A neutral vacant O site (2-fold site) in Li₂SO₄ [Cmcm] (42 atoms per supercell) was studied in r²SCAN, where its theoretical widest gap near the Fermi level equals 6.346 eV and its theoretical gap between filled and empty levels equals 6.346 eV.

A substitutional Fe impurity at the Ge site in cristobalite-type GeO₂ [P4₁2₁2] (substitution level 1/8) was studied in HSE, where its theoretical widest gap near the Fermi level equals 2.414 eV, its theoretical gap between filled and empty levels equals 2.414 eV, its net spin moment of the cell equals 4 μB and its largest spin moment on one atom equals 3.388 μB. In experiments on undoped GeO2 (rutile, P42/mnm), the band gap is 4.6 eV (single crystal, spectroscopic ellipsometry).

A substitutional Ba impurity at the K site in KNaPH [P3m1] (substitution level 1/18) was studied in HSE, where its theoretical widest gap near the Fermi level equals 1.592 eV and its largest spin moment on one atom equals 0.005 μB.

A neutral vacant Sn site (site 1 of 3) in CdSn₃Zn₂O₆ [Pm] (24 atoms per supercell) was studied in r2SCAN+D3(BJ), where its theoretical widest gap near the Fermi level equals 0.768 eV and its theoretical gap between filled and empty levels equals 0.768 eV.

A substitutional Ag impurity at the Cd site (site 2 of 5) in ordered Cd₀.₆₂₅Zn₀.₃₇₅S [P3m1] (substitution level 1/15) was studied in HSE, where its theoretical widest gap near the Fermi level equals 1.979 eV and its theoretical gap between filled and empty levels equals 0.000 eV.

Within optPBE-vdW, a neutral vacant S site (site 2 of 3) in PbCd₅S₃Te₃ [Cm] (36 atoms per supercell) is found to have a theoretical widest gap near the Fermi level of 0.985 eV and a theoretical gap between filled and empty levels of 0.985 eV.

A substitutional As impurity at the Al site in ScAlO₃ perovskite (substitution level 1/8) was studied in DD-PBE0, where its theoretical widest gap near the Fermi level equals 4.719 eV and its theoretical gap between filled and empty levels equals 4.719 eV.

A substitutional Ce impurity at the Hf site in HfO₂ [P4₂/nmc] (substitution level 1/8) was studied in HSE, where its theoretical widest gap near the Fermi level equals 3.981 eV and its theoretical gap between filled and empty levels equals 3.981 eV. In experiments on undoped HfO2 (phase not stated), the band gap is 6.0 eV.

A neutral vacant P site (8-fold site) in ordered Rb₁.₅K₀.₅CuP [Pm] (32 atoms per supercell) was studied in GW (G0W0 from r2SCAN) (remark: doubtful), where its theoretical widest gap near the Fermi level equals 0.740 eV and its theoretical gap between filled and empty levels equals 0.740 eV.

Within HSE, a neutral Ga vacancy (site 4 of 6) in Ga6Al2NP7 [Pm] (32-atom cell) (remark: doubtful) is found to have a theoretical widest gap near the Fermi level of 0.663 eV and a net spin moment of the cell of 1 μB.

Within r2SCAN+rVV10, Sb6S2Se4Te3 [P1] is found to have a theoretical widest gap near the Fermi level of 0.382 eV and a theoretical gap between filled and empty levels of 0.382 eV.

BaPbHf₂O₆ [Amm2] was studied in r2SCANh, where its theoretical widest gap near the Fermi level equals 4.974 eV and its theoretical gap between filled and empty levels equals 4.974 eV.

Within HSE12s, ZnSi₃O₇ [Cc] is found to have a theoretical widest gap near the Fermi level of 6.691 eV and a theoretical gap between filled and empty levels of 6.691 eV.

A substitutional Si impurity at the P site in Sn₃PO₄F₃ [R3] (substitution level 1/4) was studied in GGA-PBEsol, where its theoretical widest gap near the Fermi level equals 3.525 eV and its theoretical gap between filled and empty levels equals 0.000 eV. In experiments on undoped Sn3PO4F3 (R3), the band gap is 4.31 eV (powder, 295 K, diffuse reflectance).

Within HSE, a substitutional Br impurity at the Cl site (site 5 of 5) in Li₄CuCl₅ [R3m] (with 20% bromine) is found to have a theoretical widest gap near the Fermi level of 3.614 eV and a theoretical gap between filled and empty levels of 3.614 eV.

Within HSE, a neutral Ge-on-Sr antisite in SrGeN₂ [I4̄2d] (32 atoms per supercell) is found to have a theoretical widest gap near the Fermi level of 2.519 eV and a theoretical gap between filled and empty levels of 2.519 eV.